Task: estimate the MACE-MPA-0 (machine-learned potential) result for Fe5CoNi [R3m].
Answer: formation energy 0.1 eV per atom

Q: What does hybrid DFT (HSE06) give for Mg2Pt9Ru [P4/mmm]?
A: The volume is 15 Å³ per atom.

Task: estimate the DFT (PBEsol) result for SrGeP2O8 [C2/m].
Answer: elastic Debye temperature 537.4 K

Task: estimate the RPA@r2SCAN result for NbW2Al [P4/mmm] (ordered P4/mmm structure with 67% unlike-atom pairs).
Answer: energy relative to the I4/mmm order -59.81 meV/atom

Task: estimate the GW (G0W0@r2SCAN) result for Ba3ZnP2O [P4/mmm].
Answer: calculated smallest direct gap 1.430 eV

Task: estimate the DFT (r2SCAN) result for PdNi7Si8 [Cm] (biaxial ε∥ = +2%, (010) plane).
Answer: density of states within about 0.4 eV of the Fermi level 0.294 states/eV per atom, energy relative to the unstrained cell 3.572 meV/atom and mean in-plane stress, positive in tension 1.863 GPa

Task: estimate the HSE06+D3 result for Sn6H16O4P2 [P-1] (biaxial ε∥ = +1.5%, (100) plane).
Answer: electron effective mass 0.60 electron masses

Task: estimate the rev-vdW-DF2 result for Zr3S2Te2Se2 [P1] (ordered P1 structure with 60% unlike-atom pairs).
Answer: energy relative to the P1 order with 67% unlike pairs 0.726 meV/atom

Task: estimate the MACE-MPA-0 (machine-learned potential) result for LiTiRhSn [F-43m].
Answer: bulk modulus 148 GPa

Q: What does HSE06+D3(BJ) give for Ga2Al3B3N8 [P-6m2]?
A: The calculated smallest direct gap is 2.826 eV and the median energy of the optical transitions is 8.870 eV.

Q: What does DFT (r2SCAN) give for Cd3Zn5S6Te2 [P3m1]?
A: The lattice constant a is 4.069 Å, the lattice constant c is 26.68 Å, the density is 4.827 g/cm³ and the mean distance to the nearest neighbour is 2.420 Å.

Q: What does MACE-MPA-0 (machine-learned potential) give for CrGa [Pm-3m] (-1.6% uniaxial strain along [111])?
A: The energy relative to the unstrained cell is 2.285 meV/atom and the uniaxial stress, positive in tension is -3.243 GPa.

Q: What does DFT (r2SCAN) give for Cu5Co7 [P3m1]?
A: The magnetic moment is 1.0 μB per atom.

Task: estimate the DFT (r2SCAN) result for Cr4Al11 [P-1] (at 4 GPa) (remark: doubtful: the cells may differ in a second way, such as a distortion that only some of them made, so their differences needn't come from the stated change).
Answer: density of states within about 0.4 eV of the Fermi level 0.403 states/eV per atom, spin polarisation near the Fermi level -24.20 % and largest spin moment on one atom 1.328 μB

Q: What does PBEsol+DMFT give for Pt6Co5Si [Cmmm]?
A: The largest lasting moment of a d shell in the paramagnet is 1.633 μB, the largest instantaneous moment of a d shell is 1.913 μB and the mass enhancement of the quasiparticles is 4.178.

Q: What does PBEsol0 give for SnGeO3 [R-3]?
A: The calculated band gap is 3.4 eV.

Task: estimate the GFN1-xTB (tight binding) result for HfSi3C4 [Amm2].
Answer: shear modulus (Hill average) 75.43 GPa, Young's modulus (Hill average) 196.7 GPa, Poisson's ratio (Hill average) 0.304, longitudinal speed of sound in a polycrystal 7.193 km/s and transverse speed of sound in a polycrystal 3.817 km/s

Q: What does vdW-DF-cx give for CaTaNbRu3 [I4/mmm]?
A: The density of states within about 0.4 eV of the Fermi level is 0.597 states/eV per atom.

Task: estimate the PET-MAD-S 1.6 (machine-learned potential) result for Pd8SbP2 [C2/m] (remark: without LO-TO splitting).
Answer: highest zone-center phonon 334 cm⁻¹

Q: What does DFT (PBEsol) give for Hf3Nb2Pt [Cmmm] (in the unit cell of Ta3Nb2Pt)?
A: The calculated band gap is 0.0 eV.

Task: estimate the MACE-MPA-0 (machine-learned potential) result for Mg4PdHg2 [R-3m].
Answer: lowest optical phonon at the zone centre (negative if imaginary) 38.44 cm⁻¹

Q: What does OFR2 give for LaCo2 [Fd-3m] (AFM, alternating (001) planes) (remark: doubtful: it includes the strain energy of another functional's geometry)?
A: The energy relative to the ferromagnetic start is 19.39 meV per Co atom.

Task: estimate the BEEF-vdW result for Mn7Pd9 [I4/mmm] (biaxial ε∥ = +2.4%, (110) plane) (remark: not the ground state).
Answer: density of states within about 0.4 eV of the Fermi level 0.454 states/eV per atom, spin polarisation near the Fermi level -33.90 % and largest spin moment on one atom 3.994 μB

Q: What does HSE06+D3 give for BiNS2F6 [Cmmm] (sheared by +1.5% between the [100] and [010] axes)?
A: The calculated smallest direct gap is 3.067 eV, the energy relative to the unstrained cell is 0.063 meV/atom and the shear stress is 0.056 GPa.

Task: estimate the DFT (r2SCAN) result for MgTaCo4Ga2 [P4/mmm] (+2.25% [110] uniaxial strain, lateral dimensions fixed).
Answer: mean distance to the nearest neighbour 2.545 Å, shortest distance from Mg to its first shell of neighbours 2.566 Å and longest distance from Mg to its first shell of neighbours 2.566 Å

Task: estimate the hybrid DFT (HSE06) result for MgPb2SnTe4 [P2/m].
Answer: calculated smallest direct gap 0.718 eV and hole mass (harmonic mean over directions) 0.072 m_e

Task: estimate the PET-MAD-S 1.6+D3(BJ) (machine-learned potential) result for C18H10Br2N2O4 [P2_1/c] (at a pressure of 0.5 GPa) (remark: doubtful: the cell's symmetry or starting geometry may have kept it from a lower structure).
Answer: lowest optical phonon at the zone centre (negative if imaginary) 26.26 cm⁻¹

Task: estimate the WC result for LaNbO4 [I41/amd].
Answer: volume 16 Å³ per atom
When LaNbO4 (C2/c) is measured, the volume is 13.95 Å³/atom (diffraction).

Q: What does PET-OMat-S (machine-learned potential) give for ordered Mg0.75Cd0.25O [Cmmm]?
A: The elastic Debye temperature is 627.5 K.

Q: What does PET-OMat-S (machine-learned potential) give for CoCuAl3 [I4mm] (remark: doubtful: it relaxed to a cell whose proportions differ from the given one's by over 8%)?
A: The volume is 13 Å³ per atom.

Q: What does AM05 give for Co3Pt2 [P-3m1] (+0.75% biaxial strain in the (0001) plane)?
A: The magnetic moment is 1.1 μB per atom.

Q: What does DFT (r2SCAN) give for NbAs [I4_1md]?
A: The lowest optical phonon at the zone centre (negative if imaginary) is 148.7 cm⁻¹.